{"formula": "TiV2Sb", "sg": "P42/mmc", "xc": "hybrid DFT (HSE06)", "min. optical phonon freq. at Γ (imag. as negative) [1/cm]": 74.80}
{"formula": "At1 Br3 Hf4 N4", "sg": "#42", "xc": "r2SCAN+D3(BJ)", "formation enthalpy [eV atom⁻¹]": -1.93}
{"formula": "hexagonal trisodium antimonide", "sg": "#194", "xc": "hybrid DFT (HSE06)", "computed energy band gap [eV]": 1.04, "experimental value": "band gap = 1.1 eV (α)"}
{"formula": "CaLaZnCu", "sg": "P3m1", "xc": "vdW-DF-C09", "mean density of states in a window of roughly ±0.2 eV centred on EF [states/eV per atom]": 0.845}
{"formula": "Nb5 Zr2", "sg": "#166", "xc": "SevenNet-l3i5 (machine-learned potential)", "remark": "doubtful: it relaxed to a cell whose proportions differ from the given one's by over 8%", "bulk modulus K [GPa]": 134}
{"formula": "As1 Au1 Na1 Rb1", "sg": "#40", "xc": "DFT (PBEsol)", "remark": "doubtful", "relative permittivity εr (electronic contribution, averaged over directions)": 8.970, "static refractive index n(0) averaged over directions": 2.995}
{"formula": "Cl2 Cs2 F4 Ti1", "sg": "#12", "case": "at 3 gigapascals", "xc": "BEEF-vdW", "computed energy band gap [eV]": 3.03}
{"formula": "BeZnGe2As4", "sg": "I-4", "case": "+1% uniaxial strain along [110]", "xc": "DFT (PBEsol)", "min. optical phonon freq. at Γ (imag. as negative) [1/cm]": 81.12}
{"formula": "F6 Li2 Te1", "sg": "#162", "xc": "HSE06+BSE", "binding energy of the lowest zero-momentum exciton [eV]": 1.593, "lowest dipole-allowed exciton energy [eV]": 3.997, "index of refraction at 589 nm (excitons included)": 1.770}
{"formula": "Sc2S", "sg": "P63/mmc", "xc": "hybrid DFT (HSE06)", "computed energy band gap [eV]": 0.00}
{"formula": "Nb5 Si1", "sg": "#65", "xc": "hybrid DFT (HSE06)", "mean density of states in a window of roughly ±0.2 eV centred on EF [states/eV per atom]": 0.526}
{"formula": "Re2As3P5", "sg": "P1", "xc": "GAM", "remark": "doubtful: the gap is so narrow that the bands may be crossed or inverted", "computed direct band gap [eV]": 0.087}
{"formula": "B4NAs3", "sg": "Amm2", "xc": "GFN1-xTB (tight binding)", "remark": "without LO-TO splitting", "highest-frequency Γ mode without LO–TO splitting [1/cm]": 861}
{"formula": "phosphorus(V) fluoride", "sg": "#194", "xc": "HSE06+D3", "remark": "doubtful: two programs disagree under rVV10", "cell parameter a [Å]": 5.548, "lattice constant c [Å]": 6.173, "experimental value": "a = 5.563, c = 6.176 Å (hexagonal, frozen solid)"}
{"formula": "Cd5SnS5Te", "sg": "P3m1", "xc": "TM", "remark": "doubtful: the gap is so narrow that the bands may be crossed or inverted", "computed direct band gap [eV]": 0.343}
{"formula": "Na2 Nb1 O4 Rb1", "sg": "#121", "xc": "TASK", "computed energy band gap [eV]": 6.60}
{"formula": "Cd1 Cu1 Y2", "sg": "#123", "xc": "DFT (r2SCAN)", "calculated density [g/cc]": 6.223, "average nearest-neighbor distance [Å]": 3.130, "cell parameter a [Å]": 5.104, "lattice constant c [Å]": 3.624, "average nearest-neighbor distance at the 8-coordinate Cd site [Å]": 3.130}
{"formula": "Ag2 Mg1 S4 Sn1", "sg": "#82", "xc": "BEEF-vdW", "CBM effective mass [m0]": 0.18}
{"formula": "rock-salt strontia", "xc": "DFT (PBEsol)", "volume [A^3/atom]": 16.8, "experimental value": "volume = 17.01 Å³/atom (diffraction)"}
{"formula": "Hg2 Mn1 S2 Se2 Zn1", "sg": "#1", "xc": "DFT (r2SCAN)", "formation enthalpy [eV atom⁻¹]": -0.59}
{"formula": "IrPtNiSi3", "sg": "R3m", "xc": "DFT (PBEsol)", "remark": "without LO-TO splitting", "highest-frequency Γ mode without LO–TO splitting [1/cm]": 419}
{"formula": "Cd1 N1 S1 Y1", "sg": "#166", "case": "using the YZnNS cell parameters", "xc": "DFT (r2SCAN)", "computed direct band gap [eV]": 0.730}
{"formula": "Ag2 Ge1 Mg1 Te4", "sg": "#82", "xc": "PET-MAD-S 1.6 (machine-learned potential)", "min. optical phonon freq. at Γ (imag. as negative) [1/cm]": 28.29}
{"formula": "Cu3 Sc1 Y2", "sg": "#123", "xc": "DFT (PBEsol)", "volume [A^3/atom]": 18.8}